Compound & Symmetry & Theory & Orientation-averaged shear modulus G [GPa] & Isotropic Young's modulus [GPa] & Isotropic Poisson ratio ν & Elastic stiffness coefficient c11 [GPa] & Elastic stiffness coefficient c12 [GPa] & Elastic stiffness coefficient c13 [GPa] & experimental value \\
\hline
hcp hafnium metal & No. 194 & LAK & 67.6 & 169 & 0.249 & 197 & 78.6 & 58.1 & shear modulus 55.8 GPa (hcp), Young's modulus 138 GPa (hexagonal, 298 K), Poisson's ratio 0.26 (hcp), C11 188.1 GPa (hexagonal, single crystal, 298 K), C12 77.2 GPa (single crystal, 300 K), C13 66.1 GPa (α, hcp, single crystal, 298 K, adiabatic) \\